First-principles data

We ran HSE06+D3 on FrSbO₃ in R3̄ and found that its total magnetic moment per atom is 0.00 μ_B/atom.
When ScTi3Sb in P4/nmm is calculated with r²SCAN+rVV10, the total magnetic moment per atom is 0.00 μ_B/atom.
We ran RPBE on the (001) surface of TaNi6Sn in P4/mmm and found that its ΔE_Cl (RPBE) is -1.52 eV, its energy of adsorption of OH (GGA-RPBE) is -0.23 eV and its RPBE adsorption energy difference ΔE_Cl − ΔE_OH is -1.29 eV.
When RhTe4 in P21/c is calculated with r2SCAN, the calculated band-gap energy is 0.00 eV.
We ran a learned potential, on a structure that the potential relaxed and DFT didn't on Cs4CdZnO4 in P21212 and found that its volume of the MLFF-optimized structure without DFT optimization is 22.32 Å^3/atom, its MLIP formation energy (MLIP-relaxed structure, no DFT relaxation) is -1.386 eV per atom and its MLIP energy above competing phases (MLIP-relaxed structure, no DFT relaxation) is 24 meV/atom.
We ran r2SCAN on CaHPO₄ in P1̄ and found that its V/N is 11.2 Å^3/atom. In the lab, CaHPO4 (P1) shows a volume of 11.05 Å³/atom (diffraction).
When AlN: AlN with 1 C added, and 1 Al and 2 N removed, in charge state +1, structure 012012 is calculated with our DFT code (PBEsol), the E − E_initial is -1.11 eV.
We ran HSE (25% exact exchange in Si, 33% in Ge) on Ge–45% Si alloy with aluminum doping of 10^17.8 cm⁻³, grown at 600 °C under a hydrogen partial pressure of 10^−1 bar and post-annealed at 300 °C and found that its thermal ionisation energy of the acceptor is 0.0226 eV.
We ran our DFT code (PBE) on Au₃Pd/Pd(111) (ε = −1%, T = 300 °C, p = 10000 Pa) and found that its energy of the most favorable exchange with the second layer is 0.23 eV, its E_act for O + H is 0.79 eV and its base-10 logarithm of the cleaning time in seconds is -3.39.
When Ge:Ga (N_Ga = 10^20.6 cm⁻³, T_growth = 900 °C) is calculated with HSE (25% exact exchange in Si, 33% in Ge) defect energies with mass action (remark: in holes, at the solubility limit), the log₁₀(doping limit/cm⁻³) is 20.72.
When CaAuSi in Imm2 is calculated with r2SCAN, the calculated band-gap energy is 0.00 eV.
When NaCu₄S₄ in P3̄m1 is calculated with PBE, the V/N is 17.3 Å^3/atom.
We ran VASP (PBEsol with hybrid band edges) on SnSe–SnS alloy (20% SnS) doped with Na to 10^19.5 cm⁻³ and grown at 700 °C at anion share 0.85 (remark: in holes, at the solubility limit) and found that its log₁₀(doping limit/cm⁻³) is 20.41.
When the (112) face of RhPtGe in Pnma is calculated with r2SCAN, the WF is 4.89 eV.
When GaTeCl in Pnnm is calculated with r²SCAN+rVV10, the hole effective mass in the heaviest direction is 2.70 m_0, the separation ΔE between the top valence band and the next lower band at the hole band edge is 0.17 eV, the smallest vertical gap to the next band up among states near the conduction band edge is 0.00 eV, the smallest separation ΔE_min to the next band for near-edge hole states is 0.00 eV, the magnitude of the exchange splitting of the conduction band edge is 0.00 eV and the absolute VBM offset between spin channels is 0.00 eV.
When AlSBr in I212121 is calculated with r²SCAN+rVV10, the E_f is -1.14 eV per atom.
When Au2Bi in Fd-3m is calculated with PBE, the density ρ is 15.16 g/cm³, the E_hull (compound itself excluded from the hull) is -40 meV/atom, the cohesive energy (E_coh) is 2.93 eV per atom and the density of states at the Fermi energy is 0.22 per eV per atom. Measurements on Au2Bi (Fd-3m) find a density of 15.46 g/cm³ (maldonite, directly measured).
When the (001) face of Sr₄CuGaSi₂ in Amm2 is calculated with r²SCAN+rVV10, the surface energy per unit area is 0.46 J/m².
We ran band alignment (HSE06, as a correction to r²SCAN+rVV10) on the (112̄) face of BeInF₅ in C2/c (against: InP) and found that its conduction-band discontinuity with respect to InP (HSE06 hybrid functional, lowest-energy surface) is -0.15 eV, its HSE06 valence band offset (hole barrier) from InP at the most stable surface is 6.49 eV and its HSE06 min(CBO, VBO) vs. InP is -0.15 eV.
When NaBaAs in P4/nmm is calculated with r²SCAN+rVV10, the total magnetic moment per atom is 0.00 μ_B/atom.
When a crystal of GaAs grown at anion share 0.5 and a temperature of 800 °C, with tin doping of 10^17 per cm³ is calculated with our DFT code (r²SCAN), the log₁₀ of the hole density in cm⁻³ is 7.258, the thermal ionisation energy of the acceptor is 0.0916 eV and the supersaturation (μ − μ_sat) is -0.446 eV.
When Li₃SrAlO₄ in P1 is calculated with r²SCAN+rVV10, the E_f is -2.67 eV per atom.
We ran VASP (PBEsol) on ScPt (B₂) evaluated at 0.9 on the Pt-richness scale and found that its {100} facet exposure percentage is 0.00613 %, its fractional area of the dominant facet family is 98.8 % and its mean work function is 3.70 eV.
When an atom of mercury dislodged from its site in a GaSb lattice held at −1.1% strain is calculated with PBEsol Born-Oppenheimer dynamics with relativistic knock-on kinematics, the minimum electron energy for atomic displacement is 317 keV.
We ran r2SCAN on PdPbBi₂ in P4/nmm and found that its total magnetic moment per atom is 0.00 μ_B/atom.
We ran r2SCAN on Sr₃Sb₂O₃ in P6₃mc and found that its total magnetic moment per atom is 0.00 μ_B/atom.
We ran r2SCAN on Be₇₁Al in P6̄2m and found that its total magnetic moment per atom is 0.00 μ_B/atom.
We ran r2SCAN on Ca₂H₂Te in P3̄m1 and found that its V/N is 21.3 Å^3/atom.
When ThV₂Si₂ in I4/mmm is calculated with r2SCAN, the V/N is 17.9 Å^3/atom.
We ran rev-vdW-DF2 on PbIO₂Cl in I4mm and found that its total magnetic moment per atom is 0.00 μ_B/atom.
We ran r²SCAN, against HSE06's band edges on the hydrogen interstitial (Hᵢ) in LuGeSbO₆ in P312 and found that its depth of the hydrogen interstitial donor level below the conduction band edge is 0.57 eV, its E_A − E_V is 4.75 eV and its distance of the deepest charge transition level from the closer band edge is 0.57 eV.
When lone Ti in ZrO2 at Δμ(O) = −3 eV is calculated with VASP (HSE06 single points, Freysoldt) (remark: Fermi level 2 eV below the conduction edge), the ΔE_f is 0.410 eV.